Computed values

Within r²SCAN, HfGeSi2O8 in #143 is found to have a volume of 18.6 Å³ per atom.
Within rev-vdW-DF2, SnSe in Imm2 is found to have a volume of 27.3 Å³ per atom. As measured, SnSe (Fm-3m) has a volume of 27.27 Å³/atom (diffraction).
TaLaO4 in #61 (+2.4% biaxial strain in the (001) plane, other dimensions held) was studied in r²SCAN, where its calculated smallest direct gap equals 3.516 eV.
ordered Ba0.25Ca0.75GeO3 in #6 was studied in HSE06, where its calculated smallest direct gap equals 3.046 eV.
h-BN in #194 (+1.5% uniaxial strain along [1-100], other dimensions held) was studied in rev-vdW-DF2, where its calculated smallest direct gap equals 3.448 eV. In the lab, BN (hexagonal (layered), P63/mmc) shows a smallest direct gap of 6.42 eV (film, 300 K, photocurrent excitation spectroscopy).
Al3Cu3PtCo in #99 was studied in MACE-MPA-0 (machine-learned potential), where its shear modulus (Hill average) equals 48.93 GPa, its Young's modulus (Hill average) equals 132.9 GPa, its elastic constant C11 equals 164.1 GPa, its elastic constant C12 equals 141.6 GPa, its elastic constant C13 equals 151.3 GPa and its elastic constant C33 equals 218.0 GPa.
Within evGW0@r2SCAN, rock-salt YN in Fm-3m (-0.5% biaxial strain in the (111) plane) is found to have a calculated band gap of 0.86 eV. In the lab, unstrained YN (Fm-3m) shows a band gap of 1.5 eV.
Within MACE-MPA-0 (machine-learned potential), In4YLaCa2Si4 in #12 (remark: without LO-TO splitting) is found to have a highest zone-center phonon frequency of 298 cm⁻¹.
SiGeS4 in I-4 was studied in HSE06, where its mean electron effective mass equals 1.06 electron masses.
Within rev-vdW-DF2, Si2C3 in #44 (at 3 GPa) is found to have a volume of 9.9 Å³ per atom.
InCo4Sc5 in #123 was studied in LDA (remark: doubtful; without LO-TO splitting), where its highest zone-center phonon frequency equals 318 cm⁻¹.
CdAg2GeS3Te in #8 was studied in vdW-DF2 (remark: doubtful: the gap is so narrow that the bands may be crossed or inverted), where its calculated band gap equals 0.06 eV.